Compound	Space group	System	lab value	Theory	Remark	Result
CdSn3O4 (cadmium tin oxide)	Amm2	(001) biaxial strain, ε = +1%	-	HSE06+D3(BJ)	-	energy relative to the unstrained cell 1.744 meV/atom; mean in-plane stress, positive in tension 1.683 GPa
Mn2PSiY	I4mm	-	-	DFT (PBEsol)	-	lowest optical phonon at the zone centre (negative if imaginary) 173.1 cm⁻¹
intermetallic VCo3Al2	P4/mmm	+1.2% strain applied along the [001] axis	-	PET-OMat-S (machine-learned potential)	-	lowest optical phonon at the zone centre (negative if imaginary) 148.6 cm⁻¹
intermetallic CaAg	Cmcm	-	formation enthalpy -56 kJ/mol (by solution calorimetry)	hybrid DFT (HSE06)	-	formation energy -0.29 eV per atom
AgIn2LiSSe3	P1	-	-	DFT (LDA)	-	calculated band gap 0.80 eV
intermetallic CrMn2Ni	Fm-3m	biaxially strained by +3.6% in the (001) plane, cell otherwise fixed	-	DFT (PBEsol)	doubtful; without LO-TO splitting	highest zone-center phonon 240 cm⁻¹
Hg3S2Se	C2/c	-	-	rev-vdW-DF2	-	volume 25.7 Å³ per atom
Pb3SSe2	C2/c	-	-	PET-OMAD-S (machine-learned potential)	-	shear modulus (Hill average) 23.03 GPa; Young's modulus (Hill average) 59.70 GPa; Poisson's ratio (Hill average) 0.296; longitudinal speed of sound in a polycrystal 3.120 km/s; transverse speed of sound in a polycrystal 1.680 km/s; elastic Debye temperature 184.9 K
Cu2PbS2Se2Zn	Fmm2	-	-	DFT (r2SCAN)	-	lowest optical phonon at the zone centre (negative if imaginary) 59.74 cm⁻¹
Nb4AsP3	C2	-1.5% biaxial strain in the (001) plane	-	mBEEF	-	calculated band gap 0.00 eV
YSc2InN (yttrium scandium indium nitride)	P4/mmm	-	-	MS-B86bl	-	formation energy -1.06 eV per atom
zinc-blende mercury selenide	F-43m	biaxially strained by -3% in the (111) plane, cell otherwise fixed	unstrained HgSe (F-43m): band gap 0.0 eV (zero-gap material)	r²SCAN0	-	calculated smallest direct gap 0.737 eV; mean in-plane stress, positive in tension -4.286 GPa